Calculated properties

According to DFT (PBEsol), theta-aluminum oxide (-3% biaxial strain in the (001) plane) has a V/N of 9.0 Å³/atom. When unstrained Al2O3 (C2/m) is measured, the volume is 9.37 Å³/atom (diffraction).
According to r2SCAN meta-GGA, Al3As2Sb in C222 has an E<sub>f</sub> of -0.48 eV per atom.
According to rVV10, Fe<sub>2</sub>PdMn in P3m1, #156 (remark: not the ground state; doubtful: the cell isn't fully relaxed) has a V/N of 12.3 Å³/atom.
According to SevenNet-0 (machine-learned potential), HfVO4 in Cmmm (+0.8% uniaxial strain along [100]) has a strain energy per atom of 0.703 meV atom⁻¹ and a uniaxial tensile stress (negative in compression) of 2.425 GPa.
According to r2SCAN meta-GGA, NbVN<sub>2</sub> in Pmm2, #25 (+0.75% biaxial strain in the (001) plane) has an electronic density of states near the Fermi level (within about 0.2 eV) of 0.103 states/eV per atom, a strain energy per atom of 2.478 meV atom⁻¹ and a ⟨σ<sub>∥</sub>⟩ (tension positive) of 5.463 GPa.
According to DFT (PBEsol), Au<sub>3</sub>In<sub>2</sub> in C2/m, #12 has an In-site bond length averaged over the 12 nearest neighbours of 3.075 Å.
According to r2SCAN meta-GGA, ZrTa<sub>4</sub>C<sub>5</sub> in R-3m, #166 has an E<sub>f</sub> of -0.81 eV per atom.
According to r2SCAN meta-GGA, NbW in Pm-3m, #221 has a bulk modulus of 244 GPa.
According to DFT (PBE), NdV<sub>4</sub>FeTl<sub>7</sub> in Imm2, #44 has a lattice parameter along the a axis of 5.680 Å, a lattice constant b of 9.774 Å and a lattice parameter c of 10.10 Å.
At the DFT (PBE) level, Bi<sub>3</sub>TiAl<sub>2</sub>O<sub>9</sub> in P4/mmm, #123 (remark: doubtful: it includes the strain energy of another functional's geometry) shows an E<sub>f</sub> of -1.96 eV per atom.
At the r2SCAN meta-GGA level, half-Heusler CaAuBi shows a lowest q = 0 optical phonon frequency ν<sub>opt</sub> (minus sign if imaginary) of 83.89 cm⁻¹.
At the PET-MAD-S 1.6 (machine-learned potential) level, Mg2Cd4S3Se3 in P3m1 shows an elastic constant C<sub>44</sub> of 14.42 GPa, a Poisson's ratio ν<sub>H</sub> in the Hill approximation of 0.361, an isotropic aggregate V<sub>P</sub> of 4.159 km/s, a v<sub>t</sub> (polycrystal) of 1.937 km/s and a θ<sub>D</sub> from the mean sound velocity of 218.7 K.
At the r2SCAN meta-GGA level, HfSnSi<sub>4</sub>Ge<sub>6</sub> in C222, #21 shows a hole eff. mass (directional harmonic avg.) of 0.589 m₀.
According to r2SCAN meta-GGA, Mo<sub>2</sub>RuN<sub>3</sub> in P-6m2, #187 has an E<sub>f</sub> of -0.11 eV per atom.
According to GW (G₀W₀@LDA), Al2PAs in P3m1 has a calculated energy gap of 2.22 eV.
At the DFT (PBE) level, alpha-Zr in P63/mmc (-1% uniaxial strain along [11-20]) shows a lowest q = 0 optical phonon frequency ν<sub>opt</sub> (minus sign if imaginary) of 73.79 cm⁻¹.
According to DFT (PBEsol), ordered Hg<sub>0.5</sub>Zn<sub>0.5</sub>S in P3m1, #156 has a lattice parameter along the a axis of 3.948 Å, a lattice parameter c of 6.580 Å, a density of 6.173 g/cc, a mean nearest-neighbor separation of 2.378 Å, a shortest Zn–X distance (X in the first shell) of 2.311 Å and a longest Zn–neighbour distance in the first coordination sphere of 2.382 Å.
At the DFT-LDA level, PbHfS<sub>3</sub> in Pm-3m, #221 (on the lattice of PbVS3) (remark: doubtful: the gap is so narrow that the bands may be crossed or inverted) shows a calculated minimum direct band gap of 0.501 eV.
According to PET-OMAD-S (machine-learned potential), Ag3Al5 in P4/mmm (remark: without LO-TO splitting) has a highest phonon wavenumber at q = 0 (without LO–TO splitting) of 275 cm⁻¹.
At the MACE-MPA-0 (machine-learned potential) level, ordered Ba<sub>0.5</sub>Ca<sub>0.5</sub>SnO<sub>3</sub> in P4/mmm, #123 shows a VRH shear modulus G of 80.14 GPa, a Young's modulus E in the Hill approximation of 202.3 GPa, an elastic constant C<sub>11</sub> of 262.8 GPa, an elastic constant C<sub>12</sub> of 87.46 GPa, an elastic constant C<sub>13</sub> of 77.55 GPa and an elastic constant C<sub>33</sub> of 266.6 GPa.
At the DFT-LDA level, Na9Ga4 in Cmcm shows an electronic density of states near the Fermi level (within about 0.4 eV) of 0.406 states/eV per atom.
At the DFT (PBE) level, W<sub>4</sub>CoP in P4/mcc, #124 shows an E<sub>f</sub> of -0.11 eV per atom.
According to RPBE+D3, NaBaIn3P4 in P-43m has a lowest q = 0 optical phonon frequency ν<sub>opt</sub> (minus sign if imaginary) of 61.01 cm⁻¹.
At the DFT (PBE) level, MnCo<sub>3</sub> in Pm-3m, #221 (on the lattice of IrCo3) shows a mean nearest-neighbor separation of 2.564 Å and a Mn-site bond length averaged over the 12 nearest neighbours of 2.564 Å.